DFT results

## dysprosium aluminate perovskite
G0W0 from r2SCAN results
remark: 4f levels left out
least direct gap by G0W0 from r2SCAN: 8.57 eV
excess of the least direct gap over the band gap by G0W0 from r2SCAN: 0.00 eV

## Cu2WS4 (P-42m)
DFT-HSE06 results
computed band gap: 2.32 eV
measured: Cu2WS4 (I-42m): optical gap = 2.1 eV (roughly, at an unstated temperature, by diffuse reflectance, on a powder)

## OsAs4 (P21/c), (011) surface
r2SCAN+rVV10 results
surface energy: 1.12 J/m2

## Ti2InN MAX phase, (10-11) surface
DFT-r2SCAN results
work function: 4.02 eV

## Ba2LaAlO5 (I4/mcm), (101) surface
DFT-r2SCAN results
surface energy: 0.33 J/m2

## GaAlSe3 (Cc)
DD-r2SCANH with spin-orbit coupling results
excess of the least direct gap over the band gap by DD-r2SCANH: 0.13 eV

## Pd2ZnSi (P2_1), (10-3) surface
DFT-r2SCAN results
work function: 4.75 eV

## Cs3Li2GeAsP2 (Cmcm)
DFT-HSE06 results
computed band gap: 1.60 eV

## NaTaO2 (P6_3/mmc)
DFT-r2SCAN results
net magnetic moment: 0.00 μB/atom

## Pd3AlTaSe4 (P-43m)
DFT-HSE06 results
computed band gap: 0.45 eV

## CdSnBr4 (C2/m)
the RPA on parting layers (on PBEsol's orbitals, with r2SCAN+rVV10's spacing and relaxation) results
exfoliation energy by the RPA: 10.3 meV/Å²

## BaCd4Al12S21 (Fmm2)
DFT-r2SCAN results
volume: 22.9 Å³/atom

## Zn2InGaO5 (R3m)
r2SCANh results
computed least direct gap: 2.58 eV
density: 6.30 g/cm³
energy above competing phases: 37 meV/atom
measured: Zn2InGaO5 (P63/mmc): band gap = 3.23 eV (powder, optical gap)

## Pd2Te3S (P6_3/mmc)
r2SCAN+rVV10 results
formation energy: -0.30 eV/atom

## TaNiP (Pnma), (112) surface, nonmagnetic calculation
DFT-r2SCAN results
surface energy: 1.74 J/m2

## Zr2NiAlSi3Te2 (C2221)
DFT-r2SCAN results
net magnetic moment: 0.00 μB/atom

## Hf2GeC (P6_3/mmc), (10-11) surface
DFT-r2SCAN results
surface energy: 2.06 J/m2

## SrAl2Ge2 (P-3m1)
DFT-r2SCAN results
computed band gap: 0.00 eV

## Cu2CdSiSe2S2 (Pmn2_1)
r2SCAN+rVV10 results
density: 4.97 g/cm³
energy above competing phases: 17 meV/atom
cohesive energy: 3.79 eV/atom

## Tc6Ni3Pd5 (P-6), neutral nickel vacancy defect (Vac_Ni), Ni-rich
DFT-r2SCAN results
formation energy: 1.58 eV

## Sr3Al2O5Te (P4/mmm)
DFT-r2SCAN results
net magnetic moment: 0.00 μB/atom

## Rb2TlAs2Cl9 (P-3m1)
DFT-HSE06 results
computed least direct gap: 3.07 eV

## In2Ti5O12 (C2/m)
a learned potential, on slabs that it relaxed and DFT didn't results
mean surface energy of the equilibrium shape, from slabs that a learned potential relaxed and DFT didn't: 0.77 J/m²
share of the equilibrium shape on its main form of face, from slabs that a learned potential relaxed and DFT didn't: 30 %
flatness of the equilibrium shape, from slabs that a learned potential relaxed and DFT didn't: 1.21
elongation of the equilibrium shape, from slabs that a learned potential relaxed and DFT didn't: 1.54
sphericity of the equilibrium shape, from slabs that a learned potential relaxed and DFT didn't: 0.88

## NaMgAl2SbTe3 (Cm)
DFT-HSE06 results
computed least direct gap: 2.15 eV
computed band gap with spin-orbit coupling: 2.05 eV

## LuTe2 (P-3m1), (0001) surface
rev-vdW-DF2 results
work function: 5.90 eV

## ZnSi7AsP (R3m)
r2SCAN+rVV10 results
bulk modulus: 85 GPa

## K3Au2In5 (Ibam)
DFT-r2SCAN results
volume: 30.3 Å³/atom

## HfNiB2 (Cmcm), (101) surface, nonmagnetic calculation
DFT-r2SCAN results
work function: 4.06 eV

## PtAl7F24 (C2/m)
r2SCAN0 results
computed band gap: 4.33 eV

## Co2Cr3O12 (Pbcn)
DFT-r2SCAN results
formation energy: -1.57 eV/atom

## Hf5Ir3B (P63/mcm), (10-11) surface
DFT-PBEsol results
work function: 3.76 eV

## CoNiGa2 (Fm-3m), (110) surface, slab: large
DFT-r2SCAN results
adsorption energy of H by r2SCAN: -0.20 eV
adsorption energy of CH3 by r2SCAN: 1.05 eV
adsorption energy of H less that of CH3 by r2SCAN: -1.25 eV